First-principles data

HSE06@PBE predicts that C3Si2Sn (I-4m2, No. 119) ((001) biaxial strain, ε_∥ = +2.4%, ε_⊥ = 0) has a calculated minimum direct band gap of 2.591 eV.
SCAN gives NdS (Fm-3m, No. 225) (ε_[001] = +1.2%, uniaxial) a mean atomic volume of 24.0 A^3/atom. In the lab, unstrained NdS (Fm-3m) shows a volume of 23.16 Å³/atom (diffraction).
SevenNet-l3i5 (machine-learned potential) predicts that Cu4Ga4IrNi (P4mm, No. 99) (-2.25% axial strain along [001] at fixed cross-section) has an E_strain of 3.981 meV atom⁻¹ and an applied uniaxial stress (σ > 0 for tension) of -4.500 GPa.
SevenNet-0 (machine-learned potential) gives CuNiSn (P3m1, No. 156) a lowest zone-center optical phonon frequency (negative if imaginary) of 81.88 cm-1.
r²SCAN gives Ge3Ni4Si (Pmn2_1, No. 31) a longest Si bond length in the first coordination shell of 2.410 Å.
r²SCAN gives HfO8SiSn2 (Pm, No. 6) a ΔH_f of -2.49 eV per atom.
Stillinger-Weber (force field) predicts that HgS5Zn4 (R3m, No. 160) (shear strain of +2.4% between the [0001] and [11-20] directions) has an E_strain of 0.805 meV atom⁻¹ and a τ of 0.528 GPa.
r²SCAN gives rock-salt BrNa a calculated band gap of 5.02 eV. As measured, BrNa (Fm-3m) has a band gap of 7.5 eV (rock-salt, approximate).
PET-MAD-S 1.6 (machine-learned potential) predicts that BrKO3 (R3m, No. 160) has a mean atomic volume of 17.1 A^3/atom. Experimentally, it has a volume of 16.95 Å³/atom (diffraction).
r2SCAN+rVV10 gives Ge2InSbTe5 (P3m1, No. 156) (under biaxial strain of -1.2% in the (0001) plane) a strain along the (0001) plane normal of 1.627 %.
DFT-LDA predicts that NbO6Rb2Ta (Pmm2, No. 25) (remark: doubtful) has an electron band mass of 0.47 mₑ.
PBE+D3(BJ) gives Al2SeTe (R3m, No. 160) a ρ of 3.950 g/cc, an average nearest-neighbor distance of 2.549 Å, a unit-cell edge length a of 3.901 Å and a ⟨d⟩ from the Al site to its 4 NNs of 2.565 Å.